Simulation summary

| crystal | symmetry | system | method | remark | result | lab value |
|---|---|---|---|---|---|---|
| CaAgIn | I4/mmm | - | PET-OMat-S (machine-learned potential) | without LO-TO splitting | top optical phonon 175 cm-1 | - |
| scrutinyite-type stannic oxide | - | - | r2SCAN | - | lattice constant a 4.732 Å; lattice constant b 5.744 Å; lattice constant c 5.238 Å; density 7.031 g/cm³; mean distance to the nearest neighbour 2.035 Å; shortest distance from O to its first shell of neighbours 2.035 Å | a = 4.714, b = 5.727, c = 5.214 Å (powder, X-ray diffraction, on the paper's own axes); SnO2 (P42/mnm): density = 6.95 g/cm³ (298 K) |
| VRh$_3$ | Pm$\bar{3}$m | uniaxially strained by -2.4% along [001] | HSE06 | - | density of states within about 0.2 eV of the Fermi level 0.380 states/eV per atom; mean Fermi velocity 6.580 10⁵ m/s; energy relative to the unstrained cell 8.252 meV/atom; uniaxial stress, positive in tension -8.392 GPa | - |
| ZrTiSi2 | Pmc21 | - | r2SCAN | - | lattice constant a 3.717 Å; lattice constant b 5.168 Å; lattice constant c 6.793 Å; density 4.969 g/cm³; mean distance to the nearest neighbour 2.539 Å | - |